Simulation summary

With PBEsol, we obtain for M'-TaYO4 (010) (10.8 Å thin film) an electron affinity (EA) of 3.54 eV. With PBEsol, we obtain for rock-salt SrSe (110) in #225 (6.6 Å thin film) an electron affinity (EA) of 2.65 eV. In the lab, SrSe (Fm-3m) shows an electron affinity of 1.77 eV (temperature dependence of conductivity and thermionic emission). With PBEsol, we obtain for rhombohedral PbMgSSe (11-20) in #160 (8.1 Å thin film) an electron affinity (EA) of 3.34 eV. Calculations on the (010) surface of beta-Mn2V2O7 in C2/m (12.8 Å film) with r2SCAN yield an electron affinity (EA) of 4.54 eV. In the lab, Mn2V2O7 (phase not stated) shows an electron affinity of 3.9 eV (film, n-type, undoped, UPS and optical gap). Calculations on rhombohedral ordered Sc0.75In0.25N (11-20) in #166 (6.4 Å thin film) with PBE yield an electron affinity (EA) of 2.98 eV. With PW91, we obtain for tetragonal ReAgO4 (001) in #88 (8.7 Å thin film) an electron affinity (EA) of 5.03 eV. With PBE0@PBE, we obtain for trigonal ordered In0.5Al0.5Sb (11-20) in #156 (4.5 Å thin film) an electron affinity (EA) of 3.16 eV. With r²SCAN+D3(BJ), we obtain for a 2D sheet of rhombohedral GaInSSe in #160 (1 monolayer) (remark: doubtful) an electron affinity (EA) of 3.78 eV. With PBEsol, we obtain for alpha-WO3 (100) in #130 (5.3 Å thin film) an electron affinity (EA) of 5.87 eV. Experimentally, WO3 (P21/c) has an electron affinity of 6.4 eV. With PBE, we obtain for tetragonal ordered KCl0.5Br0.5 (110) in #123 (6.6 Å thin film) an electron affinity (EA) of 1.53 eV. Calculations on a 2D sheet of trigonal WSSe in #164 (4-layer) with PBE+D3(BJ) yield an electron affinity (EA) of 3.59 eV. With PBE+D3(BJ), we obtain for a 2D sheet of trigonal HfSSe in #156 (3-layer) an electron affinity (EA) of 5.07 eV. With PBE+D3, we obtain for rhombohedral SbBN2 (11-20) in #160 (4.3 Å thin film) (remark: doubtful: the cells may differ in a second way, such as a distortion that only some of them made, so their differences needn't come from the stated change) an electron affinity (EA) of 3.56 eV. Calculations on orthorhombic Zn3S2Se (010) in #44 (5.8 Å thin film) with r2SCAN yield an electron affinity (EA) of 3.43 eV. Calculations on a 2D sheet of rhombohedral Sb2SSeTe in #160 (2-layer) with r²SCAN+D4 (remark: doubtful) yield an electron affinity (EA) of 5.47 eV. Calculations on orthorhombic Zr2CaBaO6 (100) in #44 (5.8 Å thin film) with AM05 yield an electron affinity (EA) of 0.64 eV. With PBE0@PBE, we obtain for monoclinic NbLiO3 (001) in #15 (19.6 Å thin film) an electron affinity (EA) of 2.65 eV. As measured, NbLiO3 (R3c) has an electron affinity of 1.5 eV. Calculations on the (11-20) surface of GaAl2Sb3 in P3m1 (8.8 Å film) with r2SCAN yield an electron affinity (EA) of 4.02 eV. Calculations on a 2D sheet of rhombohedral Bi2Te2Se in #166 (1 monolayer) with PBE yield an electron affinity (EA) of 4.44 eV. Calculations on the (110) surface of Pb5S4Se in I4/mmm (8.8 Å film) with r2SCAN yield an electron affinity (EA) of 3.35 eV. With HSE06, we obtain for tetragonal AlIn2Sb3 (100) in #119 (4.5 Å thin film) an electron affinity (EA) of 3.55 eV. Calculations on a 2D sheet of rhombohedral GeBiSbTe4 in #160 (1 monolayer) with HSE06 (remark: doubtful) yield an electron affinity (EA) of 4.84 eV. Calculations on rhombohedral ordered In0.2Al0.8P (11-20) in #160 (7.8 Å thin film) with r2SCAN yield an electron affinity (EA) of 4.25 eV. With PW91, we obtain for monoclinic Al2GaIn2As5 (010) in #8 (8.3 Å thin film) an electron affinity (EA) of 3.89 eV. Calculations on CuPt-ordered GaAs0.5Sb0.5 (11-20) in #160 (4.2 Å thin film) with PBE yield an electron affinity (EA) of 3.72 eV. Calculations on rock-salt PbTe (001) in #225 (9.7 Å thin film) with LAK yield an electron affinity (EA) of 3.50 eV. As measured, PbTe (Fm-3m) has an electron affinity of 4.6 eV (photoemission). With PBE, we obtain for monoclinic Sb2STe2 (010) in #12 (6.2 Å thin film) an electron affinity (EA) of 4.49 eV. Calculations on monoclinic NiFeSi2 (100) in #4 (4.5 Å thin film) with PBE (remark: doubtful) yield an electron affinity (EA) of 4.82 eV. With PBE0, we obtain for a sheet of SnSSe in P2/m (2 layers) an electron affinity (EA) of 4.83 eV. With HSE06@PBE, we obtain for diamond cubic Si (110) (H-terminated 15.4 Å slab) an electron affinity (EA) of 3.51 eV. With LDA, we obtain for a sheet of Mo2Te3S in Cm (1 layer) (remark: doubtful) an electron affinity (EA) of 4.43 eV. Calculations on wurtzite Si0.5Ge0.5 (10-10) (H-terminated 10.3 Å slab) with WC yield an electron affinity (EA) of 3.63 eV.